Simulation summary

- L12 Mg3Sn: r²SCAN hyperbolic bandwidth 0.00 eV, chroma 5, CIELAB L* 90, a* -5, b* color value (+ yellow, − blue) 1, minimum plasma frequency over polarization directions 6.91 eV
- K2CuInSb2 (010) (space group Ibam, no. 72): r2SCAN+rVV10 surface energy 0.2 J m-2
- InGa3N4 (space group Cm): AMSET without the carriers' screening of phonons (r2SCAN's bands fitted to HSE06's, with spin-orbit coupling) fraction of hole scattering due to polar phonons in the pure crystal at 600 K 91 %, p-type power factor anisotropy at 600 K (AMSET, best-axis peak over worst-axis value at the same doping) 1.4, p-type PF_max (AMSET, best axis, 600 K) 12.9 μW/(cm K²), AMSET-predicted p-type electrical conductivity at a carrier density of 10¹⁹ cm⁻³ and T = 600 K 13 S/cm, μp from AMSET at 600 K and 10¹⁹ holes/cm³ 8 cm²/Vs
- Cr2B5 (01-13) (space group P-3m1, no. 164): r²SCAN work function φ 5.1 eV
- NaLi3Cu2Sn2 (space group P-4m2, no. 115): r²SCAN net spin moment 0.0 Bohr magnetons per atom
- InAl3As4 (space group R3m), (01-12) surface: r2SCAN+rVV10 surface energy 1.1 J m-2
- Ca3AlSb3 (space group Pnma, no. 62): HSE calculated energy band gap 0.8 eV [measured: band gap = 0.65 eV]
- CsCuO (space group Cmcm, no. 63): r2SCAN+U volume 26 Å3/atom [measured: volume = 25.60 Å³/atom (diffraction)]
- SrLaAuTe3 (space group Pnma, no. 62): r²SCAN shear modulus of elasticity 16 GPa, elastic modulus (E) 41 GPa
- Ti2Ge3Si (space group Pmma, no. 51): r²SCAN volumetric mass density 6.06 g cm⁻³, decomposition energy ΔEd (compound minus competing phases) 52 meV atom⁻¹, atomisation energy per atom 4.70 eV/atom, total density of states (TDOS) at EF 0.24 per eV per atom
- BaGa3AlThN6 (space group P1, no. 1): r²SCAN εs 19
- Pb2TiO4 (space group P4_2/mbc, no. 135): an independent-particle absorption spectrum (r2SCAN, shifted to HSE06's gap) calculated absorption onset offset E_onset − Eg 0.32 eV, refractive-index anisotropy at 589 nm 0.042, n at 589 nm 2.51
- Al9O3N7 (space group R3m, no. 160): r²SCAN bulk modulus 211 GPa
- NiCu2Zn (space group I4/mmm, no. 139): r²SCAN E_f -0.1 eV/atom
- TbCuS2 (space group P2_1/c, no. 14): r²SCAN (remark: 4f moments left out) net spin moment 0.0 Bohr magnetons per atom
- TaNb2Te (001) (space group P4/nmm, no. 129): r2SCAN+rVV10 surface energy 0.3 J m-2